First-principles data

When monoclinic LiO<sub>2</sub>Y is calculated with PBE, the volume is 13.2 Å³ per atom. Experiment gives LiO2Y (P21/c) a volume of 12.87 Å³/atom (diffraction).

When scheelite calcium wolframate is calculated with r²SCAN, the shear modulus is 38 GPa and the Young's modulus is 100 GPa. Experiment gives it a shear modulus of 37.4 GPa (scheelite, single crystal, 298 K, isotropic average) and a Young's modulus of 96 GPa.

When tetragonal Au<sub>4</sub>CuHf<sub>4</sub>Ta (P4/n) is calculated with PBE, the formation energy is -0.40 eV per atom.

When hexagonal AlF<sub>3</sub> (aluminium trifluoride) (P6<sub>3</sub>22) is calculated with HSE06, the formation energy is -3.66 eV per atom. As measured, AlF3 (R-3c) has a formation enthalpy of -1510.4 kJ/mol (single crystal, 298.15 K, fluorine combustion calorimetry).

When orthorhombic Cs<sub>3</sub>P<sub>4</sub>SnTa (Cmm2) is calculated with HSE06, the theoretical band gap is 1.56 eV.

We ran PBE on rhombohedral Na<sub>3</sub>AsS<sub>3</sub> (trisodium trithioarsenite) (R3c) and found that its bulk modulus is 17 GPa.

We ran r²SCAN on tetragonal La<sub>2</sub>PbPd<sub>2</sub> (P4/mbm) and found that its formation energy is -0.91 eV per atom.

We ran r2SCAN+U on CdCoTc2O6 (R-3) and found that its density is 6.62 g/cm³ and its energy above competing phases is 29 meV/atom.